DFT results

HgSnSeTe (space group P4/mmm) by PET-MAD-S 1.6 (machine-learned potential) -> G_H 21.73 GPa, E_Hill 57.04 GPa, C11 94.52 GPa, C12 49.70 GPa, C13 26.43 GPa, C33 72.75 GPa
Fe-Co-Ni compound Fe6Co5Ni (space group Cmmm), -1% biaxial strain in the (100) plane by DFT (PBE) -> magnetic moment 2.16 μ_B/atom
Ti-Ta-Mo compound TiTaMo4 (space group Amm2) by r2SCAN meta-GGA -> DOS within ~0.2 eV of E_F 0.632 states/eV per atom
β-tin Si (space group I41/amd) by DFT (PBEsol) -> DOS within ~0.2 eV of E_F 0.352 states/eV per atom, mean Fermi speed 12.84 10⁵ m/s, melting temperature 792.2 K [measured: Si (Fd-3m): melting point = 1420 °C, or 1693 K (approximate)]
calcium mercury fluoride CaHgF4 (space group Cmmm) by DFT (PBEsol) -> density 5.385 g/cm^3, avg. NN distance r_NN 2.258 Å, unit-cell edge length a 7.296 Å, unit-cell parameter b 7.396 Å, c 3.620 Å, average of the 6 shortest interatomic distances from the Hg site 2.309 Å
TaSSe, nanosheet, +2% biaxial strain in its plane by DFT (PBEsol) (remark: doubtful) -> work function Φ 5.80 eV
tetragonal perovskite RbTaO3 (space group P4mm) by DFT (PBE) (remark: without LO-TO splitting) -> highest Γ-point phonon frequency 600 cm⁻¹
ordered In0.5Ga0.5N (space group P3m1), -1.5% biaxial strain in the (0001) plane by DFT-LDA -> E_strained − E_unstrained 6.190 meV/atom, mean in-plane normal stress in the tension-positive convention -5.050 GPa
Zr2SiGe3N8 (space group Cm) by AM05 -> volume 11.2 Å³ per atom
EuFe2PAs (space group I4mm), -0.8% uniaxial strain along [100] by r2SCAN+rVV10 -> calculated electronic band gap 0.00 eV
barium iron platinum oxide Ba7FePt2O12 (space group R32) by r2SCAN meta-GGA -> largest local magnetic moment (spin contribution) 3.620 μB
bismuth selenide Bi8Se9 (space group R-3m) by SevenNet-l3i5+D3(BJ) (machine-learned potential) -> K_0 38 GPa
strontium zirconium rhodium oxide Sr3ZrRhO7 (space group I4mm) by DFT (PBEsol) -> magnetic moment 0.09 μ_B/atom
Si3P4 (space group P63/m) by PET-OMat-S (machine-learned potential) -> volume 21.8 Å³ per atom
TlGaSeTe (space group P-6m2) by PBE+D3(BJ) (remark: doubtful) -> C44 7.76 GPa, Poisson's ratio ν_H in the Hill approximation 0.282
α-quartz SiO2 (space group P3221), -0.5% biaxial strain in the (0001) plane by HSE06@PBE -> calculated minimum direct energy gap 8.118 eV [measured: unstrained SiO2 (P42/mnm): optical gap = 8.75 eV (single crystal, 290 K, optical absorption threshold)]